Relaxed structures from a DFT study of Li on C's site in Si2CN4 (Aea2)

They can include metastable forms and reference structures, such as a clean host or a free molecule. Learned potentials proposed many of the starting structures, and made any amorphous part.

A periodic cell (C23LiN96Si48, charge -3), relaxed in r2SCAN with forces of up to 0.12 eV/Å left:
168
Lattice="0 -13.9259 0 0 0 -14.5487 10.9346 -6.963 -7.2743" pbc="T T T"
N 10.228 -17.111 -21.086
N 9.862 -8.544 -20.859
Li 10.933 -6.962 -20.731
Si 8.955 -9.549 -19.671
Si 7.647 -18.093 -19.365
Si 10.374 -16.74 -19.411
N 10.642 -15.092 -19.147
N 7.941 -5.768 -19.011
C 8.148 -6.963 -18.92
N 8.333 -8.139 -18.752
N 8.844 -17.079 -18.652
N 7.553 -10.592 -18.735
N 10.279 -10.194 -18.636
Si 7.723 -10.998 -17.105
Si 4.988 -9.733 -17.052
Si 8.71 -16.689 -16.986
Si 10.44 -9.786 -17.01
Si 5.971 -4.095 -16.972
N 8.101 -12.659 -16.857
N 5.454 -8.11 -16.901
C 8.217 -13.856 -16.819
C 5.513 -6.913 -16.815
N 8.329 -15.061 -16.713
N 10.883 -8.168 -16.707
N 5.567 -5.712 -16.682
N 6.2 -10.701 -16.288
N 3.465 -10.016 -16.28
N 7.486 -17.656 -16.223
N 10.215 -17.081 -16.222
N 8.932 -10.108 -16.233
N 4.767 -3.119 -16.212
Si 7.656 -18.062 -14.565
Si 10.376 -16.745 -14.551
Si 6.042 -11.078 -14.62
Si 8.767 -9.778 -14.572
Si 3.386 -9.543 -14.602
N 3.563 -7.847 -14.593
Si 4.95 -16.709 -14.53
Si 0.727 -10.964 -14.452
Si 2.206 -4.053 -14.536
C 5.552 -13.914 -14.351
N 5.696 -12.721 -14.379
C 3.08 -6.756 -14.437
N 5.433 -15.113 -14.266
N 10.744 -15.116 -14.256
N 8.401 -8.149 -14.261
C 8.219 -6.959 -14.336
N 8.043 -5.766 -14.347
N 2.646 -5.649 -14.242
N 4.834 -10.142 -13.859
N 6.141 -17.738 -13.8
N 8.869 -17.111 -13.783
N 7.554 -10.754 -13.84
N 2.052 -10.075 -13.771
N 10.274 -10.141 -13.798
N 0.706 -3.775 -13.811
N 3.428 -3.073 -13.789
N 1.071 -12.343 -13.584
Si 1.979 -11.338 -12.397
Si 7.666 -11.122 -12.165
Si 4.861 -9.869 -12.162
Si 8.721 -16.776 -12.101
Si 10.396 -9.791 -12.116
Si 6 -4.21 -12.127
Si 0.56 -4.146 -12.136
Si 3.288 -2.794 -12.091
C 8.181 -13.96 -11.903
N 8.039 -12.764 -11.931
N 5.237 -8.218 -11.859
C 0 -6.961 -11.908
C 5.443 -7.035 -11.906
N 0.292 -5.794 -11.871
N 5.655 -5.841 -11.895
N 8.321 -15.157 -11.818
N 10.74 -8.152 -11.847
N 2.996 -15.118 -11.737
C 2.787 -13.923 -11.647
N 2.602 -12.747 -11.479
N 3.382 -10.295 -11.461
N 7.522 -17.782 -11.373
N 10.244 -17.115 -11.357
N 6.152 -10.775 -11.439
N 0.655 -10.692 -11.362
N 8.89 -10.191 -11.38
N 2.091 -3.807 -11.377
N 4.807 -3.232 -11.367
Si 5.946 -11.154 -9.778
Si 3.212 -9.889 -9.83
Si 7.679 -18.138 -9.692
Si 4.963 -16.792 -9.697
Si 10.416 -16.774 -9.665
Si 0.494 -11.1 -9.736
Si 8.687 -9.855 -9.689
Si 2.224 -4.198 -9.711
N 5.479 -12.777 -9.628
N 2.834 -8.228 -9.581
C 5.421 -13.975 -9.541
N 8.204 -8.241 -9.502
C 2.717 -7.031 -9.545
C 8.133 -7.04 -9.477
C 0 0.001 -9.473
N 5.367 -15.176 -9.405
N 10.757 -15.12 -9.421
N 0.051 -12.718 -9.436
N 2.605 -5.827 -9.441
N 8.046 -5.836 -9.413
N 8.889 -17.161 -8.952
N 7.47 -10.872 -9.006
N 2.003 -10.779 -8.959
N 4.735 -10.187 -9.014
N 6.167 -17.769 -8.938
N 10.219 -10.114 -8.935
N 0.719 -3.806 -8.948
N 3.448 -3.231 -8.948
Si 8.728 -16.834 -7.262
N 7.372 -13.04 -7.32
Si 7.549 -11.345 -7.328
Si 2.167 -11.109 -7.298
Si 4.893 -9.81 -7.346
Si 5.985 -4.179 -7.255
Si 0.559 -4.143 -7.277
Si 3.279 -2.826 -7.29
C 7.854 -14.132 -7.163
Si 10.207 -9.923 -7.178
N 2.892 -15.122 -7.071
C 2.716 -13.929 -7.062
N 5.239 -8.167 -7.105
C 5.383 -6.973 -7.077
N 8.286 -15.239 -6.966
N 2.533 -12.739 -6.989
C 0 -6.962 -7.017
N 0.191 -5.772 -6.982
N 5.502 -5.774 -6.991
N 6.1 -10.746 -6.585
N 3.381 -10.134 -6.565
N 7.507 -17.815 -6.515
N 8.883 -10.812 -6.497
N 0.661 -10.746 -6.524
N 2.066 -3.777 -6.509
N 4.794 -3.149 -6.526
Si 4.935 -16.677 -4.853
Si 6.074 -11.019 -4.888
Si 3.269 -9.765 -4.891
Si 0.538 -11.096 -4.841
Si 2.213 -4.111 -4.826
N 2.895 -8.124 -4.657
N 5.279 -15.045 -4.621
C 5.492 -13.852 -4.632
N 0.194 -12.735 -4.573
N 5.698 -12.669 -4.583
C 2.753 -6.928 -4.629
C 0 0.001 -4.601
N 2.612 -5.731 -4.543
N 4.783 -10.113 -4.165
N 6.128 -17.655 -4.094
N 2.045 -10.697 -4.106
N 0.69 -3.772 -4.083
N 3.412 -3.105 -4.099
Si 2.247 -11.032 -2.415
Si 0.518 -4.112 -2.39
Si 3.256 -2.75 -2.418
C 2.801 -13.847 -2.203
N 2.729 -12.647 -2.228
C -0.001 -6.962 -2.169
N 2.889 -15.051 -2.138
N 0.176 -5.766 -2.147
N 0.715 -10.772 -1.661
N 2.046 -3.726 -1.677

A periodic cell (C23LiN96Si48, charge -1), relaxed in r2SCAN:
168
Lattice="0 -13.9259 0 0 0 -14.5487 10.9346 -6.963 -7.2743" pbc="T T T"
N 10.264 -17.378 -21.091
Si 10.453 -16.82 -19.473
Si 7.68 -18.008 -19.422
Si 8.761 -9.687 -19.418
N 10.859 -15.16 -19.332
N 8.041 -5.71 -19.194
C 8.237 -6.897 -19.14
N 8.411 -8.082 -18.999
N 8.92 -17.067 -18.667
N 7.532 -10.68 -18.669
N 10.244 -10.138 -18.641
Si 8.757 -16.713 -16.993
Si 7.672 -11.067 -16.999
Si 4.897 -9.791 -16.955
Si 10.406 -9.776 -16.976
Si 6.02 -4.143 -16.989
C 8.218 -13.892 -16.768
N 8.047 -12.699 -16.758
N 8.387 -15.086 -16.716
N 10.813 -8.157 -16.696
N 5.207 -8.149 -16.664
C 5.446 -6.967 -16.733
N 5.681 -5.782 -16.742
N 7.53 -17.681 -16.233
N 10.261 -17.08 -16.225
N 6.153 -10.732 -16.233
N 3.388 -10.221 -16.217
N 8.888 -10.12 -16.221
N 4.782 -3.206 -16.233
Si 7.693 -18.05 -14.555
Si 4.934 -16.789 -14.558
Si 5.986 -11.113 -14.56
Si 2.132 -4.209 -14.551
Si 10.413 -16.727 -14.549
Si 0.492 -11.68 -14.547
Si 3.158 -9.917 -14.53
Si 8.723 -9.772 -14.546
N 5.226 -15.139 -14.281
N 10.773 -15.101 -14.282
Li 1.847 -14.69 -14.341
C 5.447 -13.952 -14.331
N 0.495 -13.341 -14.268
N 5.653 -12.763 -14.327
N 2.726 -8.282 -14.253
N 8.354 -8.143 -14.281
C 2.562 -7.081 -14.297
C 8.212 -6.947 -14.319
N 2.387 -5.88 -14.287
N 8.068 -5.75 -14.297
N 6.177 -17.705 -13.799
N 8.906 -17.09 -13.788
N 2.03 -11.023 -13.806
N 7.495 -10.733 -13.802
N 4.732 -10.188 -13.811
N 10.237 -10.134 -13.798
N 0.692 -3.606 -13.817
N 3.435 -3.304 -13.828
N 2.775 -15.154 -12.177
Si 0.495 -4.118 -12.189
Si 3.234 -2.877 -12.171
Si 8.754 -16.731 -12.104
Si 2.198 -11.213 -12.107
Si 7.669 -11.083 -12.122
Si 4.911 -9.795 -12.145
Si 10.403 -9.776 -12.117
C 0.026 -6.989 -12.056
Si 6.004 -4.134 -12.12
N 0.133 -5.782 -12.012
N 8.382 -15.101 -11.853
C 2.693 -13.975 -11.893
C 8.211 -13.908 -11.888
N 8.035 -12.716 -11.872
N 5.252 -8.148 -11.92
N 10.793 -8.149 -11.881
C 5.442 -6.958 -11.917
N 5.625 -5.764 -11.862
N 2.614 -12.804 -11.617
N 7.513 -17.685 -11.369
N 10.263 -17.103 -11.356
N 0.701 -10.789 -11.355
N 6.156 -10.721 -11.373
N 3.409 -10.181 -11.39
N 8.89 -10.125 -11.375
N 2.021 -3.807 -11.382
N 4.757 -3.162 -11.394
Si 7.681 -18.025 -9.685
Si 10.475 -16.806 -9.651
Si 4.913 -16.72 -9.715
Si 0.538 -11.108 -9.682
Si 6.038 -11.075 -9.688
Si 3.276 -9.793 -9.717
Si 8.757 -9.719 -9.696
Si 2.188 -4.152 -9.707
N 5.229 -15.078 -9.487
C 5.456 -13.892 -9.482
N 2.898 -8.162 -9.479
N 8.248 -8.113 -9.542
C 2.731 -6.969 -9.485
C 8.167 -6.915 -9.479
N 10.933 -15.169 -9.402
C 0.01 -13.921 -9.429
N 0.146 -12.724 -9.364
N 5.671 -12.708 -9.426
N 2.566 -5.775 -9.43
N 8.046 -5.716 -9.385
N 6.151 -17.652 -8.956
N 8.908 -17.058 -8.957
N 4.797 -10.122 -8.956
N 3.406 -3.174 -8.956
N 2.06 -10.741 -8.945
N 7.555 -10.718 -8.948
N 10.278 -9.994 -8.947
N 0.68 -3.791 -8.945
Si 8.82 -16.749 -7.267
Si 2.226 -11.08 -7.27
Si 7.784 -11.023 -7.262
Si 4.972 -9.751 -7.282
Si 10.496 -9.275 -7.293
N 10.83 -7.679 -7.256
Si 0.528 -4.128 -7.266
Si 5.998 -4.082 -7.275
Si 3.25 -2.803 -7.277
C 5.486 -6.915 -7.057
N 2.872 -15.1 -7.033
N 8.605 -15.064 -7.001
C 2.732 -13.903 -7.043
C 8.384 -13.87 -7.02
N 2.594 -12.707 -6.993
N 8.172 -12.674 -6.988
N 5.32 -8.111 -7.036
C 0.005 -6.946 -7.028
N 0.173 -5.754 -6.987
N 5.643 -5.719 -7.02
N 8.934 -9.935 -6.554
N 7.497 -17.603 -6.534
N 0.707 -10.717 -6.531
N 6.21 -10.705 -6.542
N 3.453 -10.117 -6.527
N 2.035 -3.758 -6.51
N 4.76 -3.143 -6.517
Si 0.539 -11.09 -4.857
Si 6.028 -11.057 -4.868
Si 3.277 -9.76 -4.851
Si 4.923 -16.701 -4.839
Si 2.189 -4.117 -4.828
N 5.287 -15.073 -4.571
C 0.018 -13.918 -4.641
C 5.478 -13.881 -4.622
N 0.182 -12.724 -4.633
N 5.67 -12.692 -4.611
N 2.905 -8.129 -4.604
C 2.754 -6.933 -4.617
N 2.612 -5.736 -4.575
N 6.159 -17.666 -4.106
N 2.05 -10.721 -4.114
N 4.786 -10.122 -4.096
N 0.668 -3.794 -4.085
N 3.399 -3.123 -4.082
Si 2.188 -11.182 -2.457
N 2.714 -12.81 -2.419
Si 0.47 -4.13 -2.387
Si 3.241 -2.855 -2.387
C 2.765 -13.99 -2.211
C 0.018 -6.992 -2.165
N 0.041 -5.777 -2.156
N 2.833 -15.176 -1.92
N 0.668 -10.969 -1.68
N 2.039 -3.872 -1.688

A periodic cell (C23LiN96Si48, charge +1), relaxed in r2SCAN:
168
Lattice="0 -13.9259 0 0 0 -14.5487 10.9346 -6.963 -7.2743" pbc="T T T"
N 10.756 -7.888 -21.479
N 10.251 -17.249 -21.097
Si 7.67 -18.03 -19.415
Si 10.423 -16.772 -19.44
Si 8.734 -9.734 -19.387
N 10.814 -15.13 -19.29
C 10.923 -13.929 -19.27
C 8.2 -6.925 -19.167
N 8.053 -5.73 -19.174
N 8.346 -8.122 -19.102
N 8.9 -17.072 -18.672
N 7.524 -10.724 -18.657
N 10.248 -10.11 -18.646
Si 8.737 -16.706 -16.997
Si 7.677 -11.07 -16.974
Si 4.923 -9.763 -16.977
Si 10.408 -9.751 -16.968
Si 5.995 -4.114 -16.987
N 8.368 -15.081 -16.735
C 8.209 -13.886 -16.748
N 8.049 -12.692 -16.7
N 5.232 -8.122 -16.71
N 10.798 -8.134 -16.699
C 5.426 -6.931 -16.739
N 5.609 -5.738 -16.707
N 7.51 -17.669 -16.245
N 10.251 -17.068 -16.243
N 6.159 -10.707 -16.231
N 3.409 -10.183 -16.234
N 8.889 -10.096 -16.219
N 4.763 -3.135 -16.245
Si 7.673 -18.032 -14.57
Si 4.92 -16.731 -14.56
Si 10.406 -16.715 -14.568
Si 0.52 -11.334 -14.565
Si 6.007 -11.089 -14.56
Si 3.23 -9.846 -14.551
Si 8.733 -9.738 -14.542
Si 2.197 -4.204 -14.54
N 5.215 -15.092 -14.29
N 10.779 -15.094 -14.289
C 5.438 -13.906 -14.325
C 10.911 -13.897 -14.312
N 5.649 -12.72 -14.305
N 2.797 -8.23 -14.275
C 2.63 -7.036 -14.275
C 8.201 -6.925 -14.31
N 8.037 -5.733 -14.309
N 8.369 -8.119 -14.242
N 2.445 -5.841 -14.216
N 6.16 -17.67 -13.819
N 8.896 -17.079 -13.809
N 2.047 -10.888 -13.815
N 7.519 -10.721 -13.803
N 4.767 -10.145 -13.813
N 10.262 -10.087 -13.794
N 0.704 -3.697 -13.793
N 3.423 -3.239 -13.814
Si 8.748 -16.738 -12.129
Si 2.205 -11.156 -12.115
Si 7.673 -11.104 -12.135
Si 4.936 -9.782 -12.138
Si 10.421 -9.803 -12.113
Si 0.511 -4.136 -12.12
Si 5.997 -4.135 -12.148
Si 3.253 -2.855 -12.139
N 2.854 -15.16 -11.914
C 2.702 -13.967 -11.876
C 8.239 -13.918 -11.882
N 8.056 -12.727 -11.877
N 5.301 -8.155 -11.867
C 5.464 -6.96 -11.92
N 0.094 -5.763 -11.94
N 5.63 -5.766 -11.916
N 8.43 -15.108 -11.822
N 2.542 -12.775 -11.78
N 10.855 -8.193 -11.653
N 7.51 -17.692 -11.392
N 10.259 -17.153 -11.382
N 0.692 -10.756 -11.382
N 6.165 -10.74 -11.381
N 3.425 -10.163 -11.394
N 8.899 -10.135 -11.376
N 2.036 -3.819 -11.38
N 4.772 -3.184 -11.388
Si 7.648 -18.041 -9.716
Si 10.435 -16.817 -9.702
Si 4.917 -16.725 -9.717
Si 0.531 -11.09 -9.702
Si 6.023 -11.095 -9.703
Si 3.279 -9.781 -9.719
Si 8.751 -9.755 -9.71
Si 2.194 -4.152 -9.697
N 5.268 -15.093 -9.472
C 5.483 -13.907 -9.471
N 2.915 -8.154 -9.469
C 2.737 -6.963 -9.469
C 8.223 -6.934 -9.469
N 7.967 -5.761 -9.453
N 10.89 -15.196 -9.426
C 10.924 -13.99 -9.443
C 0.002 -13.9 -9.449
N 0.14 -12.704 -9.408
N 5.702 -12.722 -9.409
N 8.529 -8.105 -9.425
N 2.558 -5.771 -9.408
N 6.147 -17.672 -8.959
N 8.903 -17.12 -8.968
N 2.055 -10.736 -8.966
N 4.797 -10.134 -8.961
N 10.329 -10.046 -8.98
N 0.68 -3.776 -8.953
N 3.409 -3.17 -8.958
N 7.547 -10.708 -8.949
Si 8.759 -16.753 -7.293
Si 2.216 -11.097 -7.296
Si 7.699 -11.083 -7.271
Si 4.953 -9.765 -7.285
Si 10.42 -9.728 -7.271
Si 0.521 -4.128 -7.279
Si 5.989 -4.111 -7.283
Si 3.251 -2.81 -7.281
N 8.508 -15.089 -7.055
C 2.715 -13.922 -7.05
C 8.305 -13.898 -7.055
C 5.473 -6.938 -7.053
N 2.849 -15.119 -7.003
N 2.571 -12.726 -7.028
N 8.12 -12.702 -7.007
N 5.322 -8.135 -7.026
N 0.103 -5.736 -6.995
N 5.628 -5.742 -7.022
N 0.699 -10.721 -6.55
N 7.501 -17.657 -6.539
N 6.181 -10.728 -6.532
N 3.44 -10.144 -6.538
N 8.906 -10.055 -6.538
N 2.042 -3.797 -6.534
N 4.768 -3.15 -6.53
Si 4.917 -16.73 -4.852
Si 0.543 -11.114 -4.893
Si 6.011 -11.094 -4.855
Si 3.267 -9.808 -4.862
Si 2.203 -4.186 -4.87
N 0.152 -12.776 -4.738
C 5.441 -13.911 -4.612
N 5.644 -12.723 -4.607
N 2.833 -8.202 -4.575
C 2.71 -7.005 -4.621
N 2.577 -5.807 -4.602
C 0.024 -0.035 -4.63
N 5.226 -15.097 -4.548
N 6.155 -17.68 -4.113
N 2.058 -10.814 -4.122
N 4.782 -10.136 -4.104
N 0.684 -3.845 -4.099
N 3.407 -3.213 -4.107
Si 2.223 -11.166 -2.447
Si 0.525 -4.231 -2.427
Si 3.231 -2.885 -2.435
Li 0.349 -1.116 -2.284
N 2.59 -15.224 -2.184
C 2.69 -14.005 -2.222
N 2.67 -12.805 -2.206
N 0.018 -5.813 -2.125
N 0.681 -10.909 -1.705
N 2.053 -3.91 -1.685
N 0.104 -0.065 -0.447

A periodic cell (C23LiN96Si48, charge +3), relaxed in r2SCAN:
168
Lattice="0 -13.9259 0 0 0 -14.5487 10.9346 -6.963 -7.2743" pbc="T T T"
N 10.194 -17.087 -21.046
N 8.126 -5.776 -19.454
Si 7.653 -18.047 -19.402
Si 10.379 -16.737 -19.333
Si 8.736 -9.808 -19.342
C 10.918 -13.924 -19.171
C 8.248 -6.969 -19.245
N 10.747 -15.116 -19.13
N 8.398 -8.153 -19.131
N 8.866 -17.124 -18.63
N 7.498 -10.755 -18.649
N 10.258 -10.144 -18.635
Si 7.667 -11.142 -16.968
Si 4.941 -9.815 -16.976
Si 5.987 -4.186 -16.971
Si 8.701 -16.773 -16.939
Si 10.412 -9.804 -16.94
N 8.313 -15.157 -16.688
C 8.181 -13.961 -16.739
N 8.049 -12.763 -16.742
N 5.301 -8.197 -16.68
N 10.796 -8.188 -16.672
C 5.455 -7.003 -16.737
C 10.929 -6.991 -16.733
N 5.614 -5.81 -16.741
N 7.501 -17.775 -16.222
N 10.23 -17.12 -16.225
N 6.152 -10.789 -16.226
N 3.423 -10.182 -16.225
N 8.883 -10.166 -16.23
N 4.781 -3.203 -16.225
Si 0.606 -10.641 -14.587
Si 3.342 -9.758 -14.568
Si 2.248 -4.144 -14.564
Si 7.655 -18.127 -14.541
Si 4.958 -16.764 -14.547
Si 10.384 -16.769 -14.544
Si 6.009 -11.148 -14.547
Si 8.731 -9.818 -14.549
N 10.761 -15.154 -14.253
N 5.339 -15.15 -14.272
C 5.472 -13.953 -14.302
C 10.93 -13.962 -14.294
N 0.264 -13.077 -14.334
N 5.596 -12.755 -14.268
N 8.347 -8.205 -14.257
N 2.931 -8.145 -14.333
C 2.739 -6.956 -14.334
C 8.19 -7.011 -14.292
N 2.52 -5.773 -14.279
N 8.03 -5.817 -14.263
N 0.099 -0.249 -14.314
N 6.141 -17.761 -13.788
N 8.863 -17.134 -13.811
N 7.524 -10.802 -13.803
N 2.053 -10.668 -13.792
N 4.805 -10.154 -13.795
N 10.254 -10.17 -13.814
N 0.715 -3.762 -13.769
N 3.429 -3.178 -13.8
Si 10.407 -9.788 -12.154
Si 8.703 -16.762 -12.147
Si 2.19 -11.1 -12.109
Si 7.668 -11.144 -12.126
Si 4.94 -9.794 -12.117
Si 5.986 -4.174 -12.109
Si 0.557 -4.149 -12.063
Si 3.278 -2.817 -12.123
N 2.5 -12.744 -11.999
N 2.863 -15.123 -11.878
C 8.175 -13.954 -11.863
C 2.701 -13.932 -11.949
N 10.785 -8.172 -11.858
C 10.911 -6.973 -11.869
N 0.147 -5.769 -11.908
N 8.294 -15.154 -11.842
N 8.055 -12.754 -11.809
N 5.291 -8.171 -11.839
C 5.441 -6.976 -11.848
N 5.591 -5.781 -11.783
N 7.523 -17.771 -11.37
N 10.23 -17.092 -11.396
N 0.669 -10.756 -11.375
N 6.155 -10.762 -11.372
N 3.419 -10.168 -11.373
N 8.887 -10.146 -11.389
N 2.07 -3.794 -11.363
N 4.791 -3.157 -11.379
Si 10.356 -16.669 -9.759
Si 7.659 -18.032 -9.691
Si 4.92 -16.696 -9.711
Si 0.511 -11.132 -9.688
Si 5.976 -11.078 -9.697
Si 3.228 -9.783 -9.703
Si 8.716 -9.744 -9.746
Si 2.229 -4.154 -9.68
N 5.285 -15.072 -9.451
N 0.121 -12.755 -9.477
N 2.807 -8.169 -9.469
N 8.461 -8.072 -9.516
C 2.731 -6.966 -9.468
N 10.759 -15.068 -9.443
C 5.485 -13.885 -9.429
C 10.918 -13.875 -9.443
C 8.265 -6.894 -9.425
N 2.66 -5.762 -9.408
N 5.698 -12.7 -9.338
N 8.098 -5.706 -9.17
N 6.142 -17.669 -8.958
N 8.865 -17.021 -8.959
N 2.03 -10.775 -8.956
N 4.751 -10.113 -8.952
N 10.244 -10.135 -8.96
N 0.694 -3.832 -8.956
N 7.486 -10.634 -8.947
N 3.419 -3.144 -8.946
Si 8.685 -16.656 -7.294
Si 2.175 -11.125 -7.275
Si 7.58 -11.057 -7.294
Si 10.302 -10.252 -7.31
Si 4.862 -9.762 -7.277
Si 0.535 -4.19 -7.277
Si 5.957 -4.096 -7.296
Si 3.241 -2.805 -7.269
N 8.054 -12.659 -7.059
C 5.455 -6.939 -7.06
N 8.361 -15.047 -6.957
C 2.728 -13.93 -7.005
C 8.194 -13.855 -7.038
N 2.577 -12.736 -6.997
N 5.184 -8.104 -7.027
N 0.166 -5.806 -6.995
N 5.836 -5.78 -7.035
Li 7.922 -5.824 -7.032
N 2.887 -15.123 -6.945
N 7.513 -17.694 -6.558
N 0.659 -10.79 -6.526
N 6.117 -10.68 -6.517
N 3.374 -10.133 -6.519
N 8.856 -10.119 -6.509
N 2.051 -3.811 -6.535
N 4.76 -3.186 -6.516
Si 0.505 -11.134 -4.853
Si 5.973 -11.112 -4.85
Si 2.217 -4.161 -4.863
Si 4.93 -16.752 -4.839
Si 3.234 -9.791 -4.838
N 5.636 -12.75 -4.663
N 5.356 -15.144 -4.566
C 5.489 -13.946 -4.638
C 2.721 -6.978 -4.582
N 2.587 -5.779 -4.56
N 0.094 -12.737 -4.522
N 2.858 -8.175 -4.535
N 6.144 -17.759 -4.111
N 2.026 -10.782 -4.096
N 4.757 -10.161 -4.1
N 0.694 -3.791 -4.121
N 3.418 -3.178 -4.098
Si 0.57 -4.14 -2.468
Si 2.195 -11.124 -2.428
Si 3.282 -2.808 -2.428
N 2.924 -15.103 -2.157
C 2.678 -13.925 -2.147
N 0.136 -5.719 -2.078
N 2.397 -12.752 -2.048
N 0.661 -10.658 -1.69
N 2.046 -3.762 -1.676

A periodic cell (C23LiN96Si48, charge -2, atomic moments summing to 0.6 μB), relaxed in r2SCAN with forces of up to 0.10 eV/Å left:
168
Lattice="0 -13.9259 0 0 0 -14.5487 10.9346 -6.963 -7.2743" pbc="T T T"
N 10.252 -17.098 -21.086
Li 9.795 -7.025 -20.958
Si 8.852 -9.716 -19.567
Si 7.668 -18.168 -19.381
Si 10.379 -16.756 -19.418
N 10.678 -15.127 -19.108
N 8.005 -5.859 -19.13
C 8.189 -7.038 -18.849
N 8.879 -17.16 -18.655
N 7.524 -10.637 -18.701
N 10.259 -10.27 -18.607
N 8.402 -8.192 -18.591
Si 7.703 -11.024 -17.053
Si 8.729 -16.712 -17.002
Si 10.427 -9.804 -16.992
Si 4.951 -9.745 -17.02
Si 5.998 -4.108 -16.965
N 8.37 -15.075 -16.776
C 8.212 -13.875 -16.82
N 8.05 -12.681 -16.8
N 5.269 -8.107 -16.754
N 10.885 -8.183 -16.716
C 5.469 -6.921 -16.74
N 5.662 -5.733 -16.659
N 6.187 -10.683 -16.261
N 3.444 -10.101 -16.259
N 7.508 -17.655 -16.22
N 10.239 -17.091 -16.236
N 8.924 -10.131 -16.209
N 4.777 -3.144 -16.215
Si 7.665 -18.041 -14.556
Si 10.395 -16.734 -14.562
Si 0.537 -11.158 -14.555
Si 6.016 -11.056 -14.594
Si 8.757 -9.764 -14.553
Si 3.273 -9.727 -14.586
Si 4.935 -16.703 -14.54
Si 2.192 -4.08 -14.54
C 2.8 -6.893 -14.367
N 2.691 -5.694 -14.352
N 5.338 -15.08 -14.29
N 10.769 -15.106 -14.293
C 5.483 -13.883 -14.348
N 5.635 -12.688 -14.35
N 2.932 -8.093 -14.332
N 8.383 -8.132 -14.278
C 8.207 -6.941 -14.327
N 8.031 -5.747 -14.312
N 0.059 -12.688 -14.157
N 6.155 -17.678 -13.798
N 8.887 -17.09 -13.797
N 2.068 -10.68 -13.832
N 7.525 -10.722 -13.818
N 4.796 -10.093 -13.84
N 10.26 -10.122 -13.775
N 0.7 -3.791 -13.78
N 3.424 -3.117 -13.784
Si 2.18 -11.09 -12.174
Si 4.917 -9.76 -12.158
Si 8.724 -16.75 -12.116
Si 7.655 -11.099 -12.147
Si 10.385 -9.778 -12.09
Si 0.566 -4.181 -12.112
Si 5.997 -4.127 -12.127
Si 3.276 -2.783 -12.101
N 8.301 -15.135 -11.856
C 2.749 -13.894 -11.884
C 8.144 -13.939 -11.912
N 2.587 -12.703 -11.887
N 7.973 -12.747 -11.915
N 5.267 -8.132 -11.868
C 0.058 -6.998 -11.871
C 5.433 -6.941 -11.909
C 10.9 -6.947 -11.87
N 5.593 -5.747 -11.892
N 2.935 -15.085 -11.806
N 10.71 -8.137 -11.819
N 0.402 -5.846 -11.831
N 7.523 -17.751 -11.378
N 10.246 -17.083 -11.38
N 0.689 -10.719 -11.382
N 6.144 -10.708 -11.418
N 8.882 -10.191 -11.355
N 3.409 -10.129 -11.401
N 2.081 -3.767 -11.353
N 4.802 -3.151 -11.361
Si 5.935 -11.147 -9.767
Si 7.669 -18.15 -9.704
Si 4.96 -16.749 -9.679
Si 10.389 -16.741 -9.689
N 5.344 -12.739 -9.728
Si 0.515 -11.112 -9.723
Si 8.668 -9.892 -9.653
Si 3.245 -9.79 -9.722
Si 2.224 -4.141 -9.685
C 5.36 -13.934 -9.569
C 10.905 -13.908 -9.452
N 0.108 -12.735 -9.476
N 8.173 -8.274 -9.48
C 8.084 -7.073 -9.493
C 2.737 -6.966 -9.462
N 7.965 -5.869 -9.468
C 0.025 -0.017 -9.495
N 5.346 -15.128 -9.383
N 10.632 -15.084 -9.44
N 2.85 -8.168 -9.444
N 2.626 -5.766 -9.415
N 8.889 -17.196 -8.954
N 7.458 -10.943 -8.987
N 2.033 -10.766 -8.965
N 4.764 -10.144 -8.981
N 6.162 -17.747 -8.945
N 10.183 -10.193 -8.897
N 0.714 -3.798 -8.922
N 3.444 -3.179 -8.929
N 7.113 -13.2 -7.408
Si 8.727 -16.856 -7.269
Si 7.53 -11.53 -7.322
Si 2.19 -11.103 -7.288
Si 4.947 -9.817 -7.3
Si 5.99 -4.188 -7.267
Si 3.288 -2.816 -7.257
C 7.718 -14.227 -7.204
Si 0.546 -4.129 -7.25
Si 10.067 -10.198 -7.137
C 5.416 -6.988 -7.052
N 8.289 -15.261 -6.957
N 2.911 -15.114 -6.999
C 2.733 -13.923 -7.033
N 2.547 -12.732 -7.004
N 5.308 -8.186 -7.019
C 0.002 -6.949 -7.022
N 0.17 -5.756 -6.959
N 5.498 -5.784 -7.027
N 6.129 -10.797 -6.557
N 3.408 -10.13 -6.561
N 7.519 -17.849 -6.524
N 8.931 -11.296 -6.467
N 0.676 -10.739 -6.537
N 2.062 -3.773 -6.498
N 4.806 -3.169 -6.515
N 9.448 -8.839 -6.375
Si 0.529 -11.09 -4.854
Si 6.04 -11.062 -4.866
Si 3.267 -9.764 -4.885
Si 4.962 -16.714 -4.842
Si 2.207 -4.113 -4.816
N 5.337 -15.088 -4.592
C 5.496 -13.888 -4.591
N 0.15 -12.718 -4.595
N 2.868 -8.133 -4.641
C 2.729 -6.936 -4.619
N 5.653 -12.695 -4.523
N 2.586 -5.739 -4.54
N 6.155 -17.713 -4.097
N 2.05 -10.727 -4.126
N 4.782 -10.104 -4.142
N 0.69 -3.752 -4.068
N 3.434 -3.137 -4.095
Si 2.205 -11.054 -2.438
Si 0.514 -4.111 -2.382
Si 3.264 -2.771 -2.419
N 2.936 -15.063 -2.165
C 2.744 -13.874 -2.191
N 2.567 -12.683 -2.165
N 0.243 -5.771 -2.148
N 0.717 -10.672 -1.688
N 2.037 -3.714 -1.668
